Simulation summary

Crystal  Space group  Case  Method  Remark  Result  expt.
GaAlN2  R-3m  +1.5% shear strain between [0001] and [1-100]  r2SCAN  -  calculated electronic band gap 2.92 eV  -
monoclinic K5AuCl4  C2/m, no. 12  -  r2SCAN  -  a 14.98 Å; lattice parameter b 4.481 Å; unit cell dimension c 11.07 Å; theoretical density 2.747 g/cm^3; nearest-neighbor distance averaged over all atoms 3.143 Å; lattice parameter β (conventional cell) 119.7 degrees  -
rhombohedral CdS  R3m, no. 160  (0001) plane strained biaxially by +2.25%  PBEsol  without LO-TO splitting  ω_max(Γ) 286 cm^-1  CdS (F-43m): highest zone-centre phonon 246 cm⁻¹ (film, 4.1 nm, 100 K, in situ resonant Raman)
TaAlB4  P6/mmm  -  HSE12s  -  lowest zone-centre optic mode frequency (negative when imaginary) 156.8 cm^-1  -
orthorhombic HfZrO4  Pmmn, no. 59  under +2.25% shear between [010] and [100]  r2SCAN  -  lowest zone-centre optic mode frequency (negative when imaginary) 28.73 cm^-1  -
orthorhombic AlSe  Pnnm, no. 58  -  GW (G0W0@r²SCAN)  -  calculated minimum direct energy gap 2.655 eV  -
trigonal Ga5Al3Sb8  P3m1, no. 156  -  PBEsol  -  shear modulus (VRH average) 29.85 GPa; Hill-averaged Young's modulus 75.28 GPa; single-crystal elastic constant C11 97.00 GPa; single-crystal elastic constant C12 34.85 GPa; single-crystal elastic constant C13 24.04 GPa  -
PdPtS2  Pmmm  -  LDA  doubtful: it includes the strain energy of another functional's geometry  E_form -0.49 eV atom⁻¹  -
Mg4TeSe3  Pm-3m  +2% biaxial strain in the (111) plane, other dimensions held  r2SCAN  -  lowest zone-centre optic mode frequency (negative when imaginary) 57.90 cm^-1  -
triclinic Hg6SeS5  P1, no. 1  -  r2SCAN  -  calculated electronic band gap 1.58 eV  -
orthorhombic VZr2TiN4  Cmmm, no. 65  -  MACE-MPA-0 (machine-learned potential)  -  lowest zone-centre optic mode frequency (negative when imaginary) -73.54 cm^-1  -
monoclinic TlSbF4  C2, no. 5  (001) plane strained biaxially by -2%  HSE06  -  atomic volume 21.3 Å³/atom  unstrained TlSbF4 (P21/c): volume 18.04 Å³/atom (diffraction)
3R-NbSe2  R3m  -  GFN1-xTB (tight binding)  doubtful: it relaxed to a cell whose proportions differ from the given one's by over 8%  atomic volume 17.6 Å³/atom  volume 21.62 Å³/atom (diffraction)
In3AlSbP3  Pmm2  -  HSE12+SOC  -  calculated minimum direct energy gap 1.394 eV  -
trigonal YSc3In2N6  P3m1, no. 156  -  LDA  -  harmonic mean of the directional hole effective masses 0.411 m_0  -
LiBiS2  R-3m  -  HSE06  -  calculated minimum direct energy gap 2.826 eV  -